Simulation summary

When rock-salt magnesium monosulfide is calculated with WC, the calculated band-gap energy is 2.77 eV.

When BiPtS (#198) is calculated with DFT (r2SCAN), the calculated band-gap energy is 0.00 eV.

When MgAgAs-type PtTiGe ((110) biaxial strain, ε = +1.5%) is calculated with N12-SX, the calculated band-gap energy is 1.58 eV.

When CuBiHfS4 (Imma) is calculated with hybrid DFT (HSE06), the calculated band-gap energy is 1.25 eV.

When Ir2Hf2Ca (#139) (fixed CaNb2Ir2 cell) is calculated with optB88-vdW, the calculated band-gap energy is 0.00 eV.

When In3BP2Sb2 (#8) is calculated with DFT (r2SCAN), the calculated band-gap energy is 0.00 eV.

When Cd2Ge2P3Sb (C2) is calculated with DFT (PBEsol), the calculated band-gap energy is 0.29 eV.

We ran DFT (r2SCAN) on IrCoHf2La (#63) and found that its calculated band-gap energy is 0.00 eV.

We ran DFT (PBEsol) on TiPd5Si4 (P4/mmm) (on the lattice of TiRu5Si4) and found that its calculated band-gap energy is 0.00 eV.

We ran rVV10 on 2H-CrS2 (P63/mmc) (+5.4% shear strain between [11-20] and [0001]) and found that its calculated band-gap energy is 0.42 eV.

We ran LDA (VWN) on 1T-hafnium(IV) sulfide and found that its calculated band-gap energy is 0.87 eV. When it is measured, the band gap is 1.96 eV (1T octahedral layered).

We ran MN15 on beryllium monoxide (BeO) (#136) (uniaxial [110] strain of +1%) and found that its calculated band-gap energy is 10.63 eV. Measurements on unstrained BeO (wurtzite, P63mc) find a band gap of 10.6 eV.

We ran HSEsol on NiRhCaSi2 (#119) (+2.4% strain along [110], no Poisson relaxation) and found that its calculated band-gap energy is 0.00 eV.

When MnAgSe2 (#122) is calculated with DFT (PBEsol) (remark: not the ground state), the calculated band-gap energy is 0.00 eV.

When WNb (#38) is calculated with HSEsol, the calculated band-gap energy is 0.00 eV.

We ran hybrid DFT (HSE06) on OsCa2O6 (#147) (fixed Sr2OsO6 cell) and found that its calculated band-gap energy is 1.98 eV.